DFT results

With PET-MAD-S 1.6 (machine-learned potential), we obtain for AgAl3 (P21/m) a ΔHf of -0.02 eV per atom.
Calculations on YRh2NiB (P4/mmm) (ε_[100] = +2%, uniaxial) with HSE06 hybrid DFT (remark: without LO-TO splitting) yield a top zone-centre optical mode of 516 cm-1.
With DFT-LDA, we obtain for AuCu2Sn (I-4m2) a D(E) averaged from about 0.2 eV below to about 0.2 eV above EF of 0.263 states/eV per atom, a direction-averaged ωp of 6.812 eV, a basal-plane Drude plasma energy ħω_p of 7.104 eV, a ħω_p,c of 6.188 eV, a mean ρ0 × λ over crystal directions of 10.76 10⁻¹⁶ Ω m² and a basal-plane ρλ of 10.22 10⁻¹⁶ Ω m².
With r2SCAN meta-GGA, we obtain for Sr4O2I3Br (Cm) (remark: doubtful) a direction-averaged hole mass mh (harmonic mean) of 1.226 m_e.
With rev-vdW-DF2, we obtain for IrTeCl (P3m1) (remark: without LO-TO splitting) a top zone-centre optical mode of 230 cm-1.
Calculations on copper monoselenide (CuSe) (Pmmn) with r²SCAN+D3(BJ) (remark: without LO-TO splitting) yield a top zone-centre optical mode of 248 cm-1. As measured, CuSe (hexagonal CuSe, P63/mmc) has a highest zone-centre phonon of 262 cm⁻¹ (powder, micro-Raman spectroscopy).
With PBEsol+D3(BJ), we obtain for RbCd4P2As (R-3m) (remark: without LO-TO splitting) a top zone-centre optical mode of 293 cm-1.
With r2SCAN meta-GGA, we obtain for LaNi2P2 (I4/mmm) a ρλ product along [001] of 12.96 10⁻¹⁶ Ω m².
Calculations on CaCu2In (P4/mmm) with HSE06 hybrid DFT yield a ΔHf of -0.03 eV per atom.
Calculations on NaMg4PAs2 (P4/mmm) with GW (G₀W₀@HSE06) yield a theoretical band gap of 1.63 eV.
With SevenNet-l3i5 (machine-learned potential), we obtain for ordered Ga0.75Al0.25P0.75Sb0.25 (Cm) (remark: without LO-TO splitting) a top zone-centre optical mode of 373 cm-1.
Calculations on ordered Hf0.5Zr0.5S2 (P2/m) with SCAN+rVV10 yield a ΔHf of -1.84 eV per atom.
Calculations on VMoIrAu (Pmmm) (on the lattice of VMoIrRh) with r²SCAN+SOC yield a theoretical band gap of 0.00 eV.
Calculations on ZnAgCu (P3m1) with SevenNet-l3i5 (machine-learned potential) yield a lowest optical phonon frequency at Γ (imaginary shown as negative) of 65.56 cm-1.
With DFT-LDA, we obtain for Rb2PbZnF6 (Fm-3m) (at a pressure of 7.5 GPa) a theoretical Eg (direct) of 4.576 eV.
Calculations on ordered Sn0.75Ge0.25S2 (P1) with PET-MAD-S 1.6 (machine-learned potential) yield a K0 of 13 GPa.